{"formula": "trigonal Sn2NiPd", "sg": "#164", "xc": "LDA", "remark": "doubtful: it includes the strain energy of another functional's geometry", "ΔE_f [eV/atom]": -0.4}
{"formula": "monoclinic NiCo3Se4S4", "sg": "#12", "xc": "r2SCAN+rVV10", "ΔE_f [eV/atom]": -0.4}
{"formula": "orthorhombic Hg3STe2", "sg": "#36", "xc": "HSE06", "remark": "doubtful: it includes the strain energy of another functional's geometry", "ΔE_f [eV/atom]": -0.2}
{"formula": "trigonal BiSF", "sg": "#156", "xc": "LDA", "ΔE_f [eV/atom]": -1.4}
{"formula": "orthorhombic Zn2RhIr2Y3Mg", "sg": "#38", "xc": "PET-MAD-S 1.6 (machine-learned potential)", "ΔE_f [eV/atom]": -0.8}
{"formula": "monoclinic CoY3Te", "sg": "#11", "xc": "HSE06", "ΔE_f [eV/atom]": -0.6}
{"formula": "trigonal GaCu2Ni3", "sg": "#164", "xc": "LDA", "remark": "doubtful: it includes the strain energy of another functional's geometry", "ΔE_f [eV/atom]": -0.2}
{"formula": "tetragonal Pd4Cr", "sg": "#87", "xc": "r²SCAN", "remark": "not the ground state", "ΔE_f [eV/atom]": -0.1}
{"formula": "orthorhombic CuBSSe", "sg": "#24", "xc": "HSE06", "ΔE_f [eV/atom]": -0.3}
{"formula": "orthorhombic HfSrO3", "sg": "#46", "xc": "HSE06", "ΔE_f [eV/atom]": -3.4, "experiment": "HfSrO3 (Pnma): formation enthalpy = -1784 kJ/mol (298 K, Kubaschewski's thermochemical tables)"}
{"formula": "tetragonal PdPt2Ni2Co", "sg": "#119", "xc": "GGA-PBEsol", "ΔE_f [eV/atom]": 0.0}
{"formula": "Ba2RaAl3Si3H3", "sg": "R3", "xc": "GGA-PBEsol", "ΔE_f [eV/atom]": -0.5}
{"formula": "BaSrSnTe3", "sg": "C2", "xc": "LDA", "remark": "doubtful: it includes the strain energy of another functional's geometry", "ΔE_f [eV/atom]": -1.2}
{"formula": "tetragonal HgCd4Se5", "sg": "#119", "xc": "r2SCAN+D3(BJ)", "remark": "doubtful: it includes the strain energy of another functional's geometry", "ΔE_f [eV/atom]": -0.6}
{"formula": "hexagonal NiPdGe", "sg": "#189", "xc": "r2SCAN+rVV10", "remark": "doubtful: it includes the strain energy of another functional's geometry", "ΔE_f [eV/atom]": -0.4}
{"formula": "orthorhombic Cu4AuPd2", "sg": "#63", "xc": "r²SCAN", "ΔE_f [eV/atom]": -0.1}
{"formula": "cubic CmO2", "sg": "#225", "xc": "r²SCAN", "remark": "doubtful: it includes the strain energy of another functional's geometry", "ΔE_f [eV/atom]": -3.2}
{"formula": "NiSnSb", "sg": "R-3m", "xc": "HSE06", "ΔE_f [eV/atom]": -0.1}
{"formula": "HfSeTe", "sg": "Pm", "case": "sheet, 1 layer", "xc": "MS-B86bl", "remark": "doubtful: it includes the strain energy of another functional's geometry", "ΔE_f [eV/atom]": -1.1}
{"formula": "BiSb3SeTe5", "sg": "Cm", "xc": "PET-OMAD-S+D3(BJ) (machine-learned potential)", "ΔE_f [eV/atom]": -0.2}
{"formula": "monoclinic NiZr2S4", "sg": "#8", "xc": "LDA", "remark": "doubtful: it includes the strain energy of another functional's geometry", "ΔE_f [eV/atom]": -1.6}
{"formula": "tetragonal La4Sr", "sg": "#139", "xc": "HSE06", "remark": "doubtful: it includes the strain energy of another functional's geometry", "ΔE_f [eV/atom]": 0.1}
{"formula": "monoclinic Hf3WScY2N8", "sg": "#12", "xc": "r²SCAN", "ΔE_f [eV/atom]": -1.8}
{"formula": "monoclinic PtIrLa3", "sg": "#12", "xc": "optPBE-vdW", "remark": "doubtful: it includes the strain energy of another functional's geometry", "ΔE_f [eV/atom]": -0.9}
{"formula": "monoclinic HfSnGe2O7", "sg": "#5", "xc": "SevenNet-l3i5 (machine-learned potential)", "ΔE_f [eV/atom]": -2.1}
{"formula": "rhombohedral TiHf3K4S8", "sg": "#166", "xc": "MS0", "remark": "doubtful: it includes the strain energy of another functional's geometry", "ΔE_f [eV/atom]": -1.5}
{"formula": "Fe5Sn", "sg": "C2/m", "xc": "GGA-PBEsol", "ΔE_f [eV/atom]": 0.0}
{"formula": "orthorhombic PdNaKAs2", "sg": "#63", "xc": "r2SCAN+rVV10", "remark": "doubtful: it includes the strain energy of another functional's geometry", "ΔE_f [eV/atom]": -0.6}
{"formula": "tetragonal Ni4Ru", "sg": "#87", "xc": "BLYP", "remark": "doubtful: it includes the strain energy of another functional's geometry", "ΔE_f [eV/atom]": 0.1}
{"formula": "orthorhombic Sn2In2AlPtSr3", "sg": "#38", "xc": "TPSS", "remark": "doubtful: it includes the strain energy of another functional's geometry", "ΔE_f [eV/atom]": -0.6}
{"formula": "monoclinic Co4Si3Ge", "sg": "#8", "xc": "GGA-PBEsol", "ΔE_f [eV/atom]": -0.5}
{"formula": "Au2Ag7", "sg": "P-31m", "xc": "MS-B86bl", "ΔE_f [eV/atom]": 0.0}